Computed values

At the DFT-r2SCAN level, PtCo2 (P-3m1) shows a calculated energy gap of 0.00 eV.

According to r²SCAN+rVV10, Sn3NbTe5 (Amm2) (remark: the magnetic order is undecided) has a max. atomic moment of 0.60 Bohr magnetons, a μ_0M of 0.04 T, an absolute spin polarisation at the Fermi level of 33 % and an energy of the lowest non-ferromagnetic order relative to the ferromagnetic state of -1 meV per magnetic atom.

According to r²SCAN+U, CoZnO2 (P3m1) has a formation energy of -1.47 eV/atom.

When FeMo2B2 (P4/mbm) is measured, the volume is 10.60 Å³/atom (diffraction). According to DFT-r2SCAN, FeMo2B2 (P-6m2) has an atomic volume of 11.3 Å³ per atom.

According to DFT-r2SCAN, Ti6Mn9Ga2Si (R-3m) has a mass density of 6.15 g/cm3, a cohesive energy (E_coh) of 4.02 eV/atom and an electronic density of states at the Fermi level N(E_F) of 0.685 per eV per atom.

At the DFT-r2SCAN level, WBa3O6(311) surface (Fm-3m) shows a surface energy per unit area of 0.41 J m⁻².

At the r²SCANh level, GaLiS2 (Pca21) shows a formation energy of -1.22 eV/atom.

At the r²SCAN+rVV10 level, TlRb2CsAt4(112) surface (P4/mmm) shows a surface energy per unit area of 0.22 J m⁻².